Calculated properties

When AgMgSb (I-4c2) is measured, the transverse speed of sound is 1.715 km/s. When AgMgSb (phase not stated) is measured, the longitudinal speed of sound is 3708 m/s (polycrystal). With LDA, we obtain for beta-AgMgSb an elastic tensor component C33 of 117.1 GPa, an elastic tensor component C44 of 7.64 GPa, a polycrystalline Poisson's ratio ν (Hill average) of 0.389, a longitudinal wave speed c_L in a polycrystal of 3.621 km/s, a polycrystalline shear wave velocity of 1.546 km/s and a Debye temperature Θ_D from the average sound velocity of 188.1 K. With PBE+D3(BJ)-ATM, we obtain for WC-type niobium nitride an elastic tensor component C33 of 792.1 GPa and an elastic tensor component C44 of 229.4 GPa. When Se (P3121) is measured, the C33 is 74.1 GPa, the C44 is 14.9 GPa (hexagonal, single crystal, 300 K) and the Poisson's ratio is 0.27 (from measured elastic constants, ultrasonic). Calculations on selenium (Se) (space group P3_121) with PBE+D3 yield an elastic tensor component C33 of 87.20 GPa, an elastic tensor component C44 of 26.57 GPa and a polycrystalline Poisson's ratio ν (Hill average) of 0.204. Experimentally, Bi2Te3 (R-3m) has a C33 of 47.68 GPa (single crystal, 300 K) and a C44 of 27.38 GPa (single crystal, 300 K, sound velocity). Calculations on bismuth telluride (Bi2Te3) (space group R-3m) with LDA yield an elastic tensor component C33 of 70.74 GPa, an elastic tensor component C44 of 46.08 GPa and a polycrystalline Poisson's ratio ν (Hill average) of 0.264.